DFT results

compound	symmetry	system	functional	remark	result	experiment
NaCuO	P4/mmm	-	SevenNet-l3i5 (machine-learned potential)	-	volume per atom 14.5 A^3/atom	NaCuO (I4/m): volume = 15.31 Å³/atom (diffraction)
Al2 Co1 Pt1	P4/mmm, #123	+1% equibiaxial strain in (001)	DFT-r2SCAN	-	density of states N(E) averaged over approximately EF ± 0.2 eV 0.280 states/eV per atom; average vF 8.050 10⁵ m/s; near-EF spin polarization 23.17 %; largest single-site spin moment (m_max) 1.020 μ_B	-
Be2 Ge1	Fm-3m, #225	+0.75% equibiaxial strain in (110)	MACE-MPA-0 (machine-learned potential)	-	volume per atom 12.8 A^3/atom	-
Pb2TiSnO6	P4/mmm	-	PBE0	-	calculated electronic band gap 3.78 eV	-
Ba1 Hf2 O6 Sr1	Pmm2, #25	+3% biaxial (100) strain at constant perpendicular cell length	DFT-PBE	doubtful	avg. NN distance rNN 2.250 angstrom	-
Mo1 Re1 Te4	R3m, #160	-	rev-vdW-DF2	-	density of states N(E) averaged over approximately EF ± 0.2 eV 0.721 states/eV per atom	-
Si2 Ti1 W1	Pmc21, #26	uniaxial strain ∥ [010]: -0.75%	DFT-r2SCAN	-	volume per atom 14.3 A^3/atom	-
Hg1 I1 P1 Zn1	Pmm2, #25	-	DFT-PBEsol	-	effective mass of electrons 0.15 m₀	-
Ge2 S1 Se1	-	nanosheet, biaxial in-plane strain ε = +1.2%	DFT-PBE	-	E_vac − E_CBM 3.37 eV	-
As1 Ga7 Sb6	R3m, #160	-	PET-OMat-S (machine-learned potential)	-	formation enthalpy -0.16 eV per atom	-
Cd3 Hg5 S8	P3m1, #156	-	PET-MAD-S 1.6 (machine-learned potential)	-	Hill-averaged shear modulus GH 12.70 GPa; Hill Young's modulus EH 35.43 GPa; single-crystal elastic constant C11 75.29 GPa; single-crystal elastic constant C12 51.77 GPa; single-crystal elastic constant C13 42.62 GPa; single-crystal elastic constant C33 83.86 GPa	-
rock-salt hafnium(IV) carbide	-	-0.8% equibiaxial strain in (001)	DFT-PBE	-	density of states N(E) averaged over approximately EF ± 0.2 eV 0.141 states/eV per atom; strain energy Es 2.895 meV atom⁻¹; average in-plane stress (tensile positive) -4.717 GPa	-